First-principles data

Formula, Symmetry, Case, expt., Method, V/N [Å³/atom]
ThI2Br2, "I4_1md, #109", -, -, r2SCAN+rVV10, 36.3
RhBC4N4, "Amm2, #38", -, -, r²SCAN, 12.0
Hf3P, I-4, -, -, r²SCAN, 19.0
V2Mg2O5, "C2/m, #12", -, -, r2SCAN+rVV10, 9.8
Fe4CoLi2O8, "P1, #1", -, -, r2SCAN+U, 12.2
NiRbO, "Cmcm, #63", -, -, r²SCAN, 22.6
TiCdBa3N4, "P4/nmm, #129", -, -, r²SCAN, 20.1
ReP2, Pnnm, no spin, -, GGA-PBE, 15.4
Hg13Mn2Li2O3, "C2/m, #12", -, -, r²SCAN, 20.4
Mn4CaO8, "C2/m, #12", -, -, r2SCANh, 12.8
Ti5Sb2S3, "R-3m, #166", -, -, GGA-PBE, 17.4
Fe2BrF5, "Cmmm, #65", -, -, r2SCAN+rVV10, 17.9
MgLi2Cl4, "I-42m, #121", -, -, HSEsol, 23.6
Na4KF5, "I4/mmm, #139", -, -, r2SCAN+U, 13.8
Ga2Cr3O8, P1, -, -, r2SCAN+U, 9.8
PtCOCl2, "I-4m2, #119", -, PtCOCl2 (P42/m): volume = 22.04 Å³/atom (diffraction), r2SCAN+D4, 23.6